HfZr4C2N3 (R-3m), +1.2% uniaxial strain along [0001]
functional: GGA-PBE
volume per atom: 13 Å^3/atom

NiPd$_{4}$Pt$_{3}$Si$_{8}$ (No. 6), [100] axis strained uniaxially by +3%
functional: DFT-LDA
volume per atom: 14 Å^3/atom

V2SeS (P-6m2)
functional: GGA-PBEsol
volume per atom: 14 Å^3/atom

AlGaNAs (No. 156), [11$\bar{2}$0] axis strained uniaxially by +2.4%
functional: GGA-PBEsol
volume per atom: 16 Å^3/atom

Sn$_{3}$Mn$_{6}$ScSi$_{3}$ (No. 187), (0001) plane strained biaxially by +1.2%
functional: GGA-PBEsol
volume per atom: 15 Å^3/atom

HfZrO4 (P-4m2), +2% uniaxial strain along [001]
functional: PET-OMAD-S (machine-learned potential)
volume per atom: 11 Å^3/atom

Al$_{2}$NiTi$_{3}$Hf$_{3}$ (No. 38)
functional: MACE-MPA-0 (machine-learned potential)
volume per atom: 18 Å^3/atom

high quartz (silicon dioxide)
functional: GGA-PBE
volume per atom: 14 Å^3/atom
measured: volume 13.23 Å³/atom (diffraction)

SnSiGe$_{2}$ (No. 42), (001) plane strained biaxially by +3%
functional: optB88-vdW
volume per atom: 29 Å^3/atom

vanadium diselenide (No. 164)
functional: PBE+D3(BJ)
remark: not the ground state
volume per atom: 19 Å^3/atom

ZrWN2 (P-6m2), +3% uniaxial strain along [0001]
functional: GGA-PBEsol
volume per atom: 11 Å^3/atom

Zn2NCl (R3m)
functional: PBE+D3(BJ)
volume per atom: 17 Å^3/atom

Cd6S3Se2Te (P3m1)
functional: PET-MAD-S 1.6 (machine-learned potential)
volume per atom: 28 Å^3/atom

Mg2BrCl3 (P-1)
functional: MACE-MPA-0+D3(BJ) (machine-learned potential)
volume per atom: 23 Å^3/atom

Cs2AgYBr6 (P4/mmm)
functional: PET-OMat-S (machine-learned potential)
volume per atom: 39 Å^3/atom

TaFeSr$_{2}$O$_{6}$ (No. 123)
functional: GGA-PBEsol
remark: doubtful
volume per atom: 12 Å^3/atom
measured: TaFeSr2O6 (P21/c): volume 12.57 Å³/atom (diffraction)

W$_{2}$TiHfSi$_{4}$ (No. 25)
functional: GGA-PBEsol
volume per atom: 15 Å^3/atom

Ga2AlAsSb2 (Imm2), -3% biaxial strain in the (001) plane
functional: GGA-PBE
volume per atom: 27 Å^3/atom

B2 AlRu (Pm-3m)
functional: GGA-PBE
volume per atom: 14 Å^3/atom
measured: volume 13.39 Å³/atom (diffraction)

Ni$_{11}$Li$_{3}$As$_{7}$ (No. 6)
functional: GGA-PBE
volume per atom: 13 Å^3/atom

Bi$_{2}$Cs$_{3}$ (No. 15), [100] axis strained uniaxially by -0.5%
functional: MACE-MPA-0 (machine-learned potential)
volume per atom: 53 Å^3/atom
measured: unstrained Bi2Cs3 (C2/c): volume 50.91 Å³/atom (293 K, diffraction)

Nb$_{2}$TaRb$_{3}$O$_{9}$ (No. 8)
functional: SevenNet-0 (machine-learned potential)
volume per atom: 14 Å^3/atom

CoPtPdMn (No. 99)
functional: GGA-PBEsol
remark: doubtful: it relaxed to a cell whose proportions differ from the given one's by over 8%
volume per atom: 13 Å^3/atom

AlRu$_{5}$Ta$_{2}$Ti$_{2}$ (No. 38), [001] axis strained uniaxially by -2%
functional: MACE-MPA-0 (machine-learned potential)
volume per atom: 15 Å^3/atom